According to DFT-HSE06, Lu₂AsO₂ (I4/mmm, #139) (remark: doubtful: it includes the strain energy of another functional's geometry) has a formation energy of -2.75 eV/atom.
At the PET-OMat-S (machine-learned potential) level, Nb₃VMo₄ (P4/mmm, #123) shows an elastic constant C44 of 32.25 GPa, a Poisson's ratio (Hill average) of 0.389, a longitudinal speed of sound in a polycrystal of 5.560 km/s, a transverse speed of sound in a polycrystal of 2.370 km/s and an elastic Debye temperature of 314.3 K.
According to r2SCAN+rVV10, ordered SnS₁.₅Te₀.₅ (Pmn2₁, #31) has a lowest optical phonon at the zone centre (negative if imaginary) of 20.32 cm⁻¹.
According to EV93, ZrTe2 (R-3m) has a calculated band gap of 0.00 eV.
According to DFT-PBEsol, Li₅TlO₄ (P2/m, #10) (remark: doubtful) has a hole mass (harmonic mean over directions) of 1.429 m_e.
According to DFT-PBEsol, FeCuZn6 (P4/mmm) (remark: not the ground state) has a volume of 12.8 Å³/atom.
According to r2SCAN+SOC, HfZr₃C₂N₂ (Pmmm, #47) has a formation energy of -1.57 eV/atom.
At the DFT-HSE06 level, HfZr2N (C2) (-0.5% uniaxial strain along [100]) shows a volume of 17.9 Å³/atom.
According to DFT-PBEsol, Cs₂KIrBr₆ (Fm3̄m, #225) has a bulk modulus of 18 GPa.
According to DFT-HSE06, Na3AgI3Br (Pm-3m) has a mean electron effective mass of 0.24 m_e.
At the DFT-HSE06 level, Sc₂InAlN₄ (Cmmm, #65) (remark: doubtful: it includes the strain energy of another functional's geometry) shows a formation energy of -1.23 eV/atom.
According to DFT-r2SCAN, VRhGe (F4̄3m, #216) (at the lattice parameters of VCoGe) has a mean distance to the nearest neighbour of 2.368 Å and a mean distance from the Rh site to its 8 nearest neighbours of 2.368 Å.
According to DFT-PBEsol, MoNi₃ (R3̄m, #166) has a volume of 11.8 Å³/atom. When MoNi3 (Pmmn) is measured, the volume is 11.90 Å³/atom (diffraction).
At the PET-OMAD-S (machine-learned potential) level, MgCd2Hg2Te5 (Imm2) shows a volume of 34.2 Å³/atom.
According to r2SCAN+SOC, ZrTa₂C (Cmmm, #65) ((001) plane strained biaxially by +2%) has a volume of 16.8 Å³/atom.
According to PBEsol+SOC, CaTiPd2 (P4/mmm) has a density of states within about 0.2 eV of the Fermi level of 0.763 states/eV per atom.
According to HSE06+D3, HfS₂ (R3̄m, #166) (under uniaxial strain of -0.5% in the [0001] direction) has a calculated band gap of 1.84 eV. Experimentally, unstrained HfS2 (1T, CdI2-type, P-3m1) has a band gap of 1.99 eV (300 K, optical absorption).
According to DFT (LDA), Be₄Te₃O (P4̄3m, #215) has a shear modulus (Hill average) of 52.67 GPa, a Young's modulus (Hill average) of 130.2 GPa, an elastic constant C11 of 132.6 GPa, an elastic constant C12 of 57.03 GPa, an elastic constant C44 of 65.82 GPa and a Poisson's ratio (Hill average) of 0.236.
At the DFT-PBEsol level, Cu₂Al₂Te₃S (C2, #5) (at the lattice parameters of Cu₂Ga₂Te₃S) shows a mean distance to the nearest neighbour of 2.389 Å and a mean distance from the Al site to its 4 nearest neighbours of 2.547 Å.
At the PET-MAD-S 1.6 (machine-learned potential) level, RaNiBr₆ (R3̄m, #166) shows a shear modulus (Hill average) of 11.01 GPa, a Young's modulus (Hill average) of 28.24 GPa, an elastic constant C11 of 28.17 GPa, an elastic constant C12 of 10.54 GPa, an elastic constant C13 of 18.32 GPa and an elastic constant C33 of 65.60 GPa.
At the PBEsol+SOC level, BaNiZnBr6 (P312) shows a calculated band gap of 0.94 eV.
At the DFT (LDA) level, Pd₄Si (Cmmm, #65) shows a volume of 14.5 Å³/atom.
According to DFT-HSE06, KTlI₂ (R3m, #160) has an elastic Debye temperature of 101.1 K.
At the DFT-HSE06 level, Cs₂SnSe₃ (Cmcm, #63) shows a calculated band gap of 1.38 eV.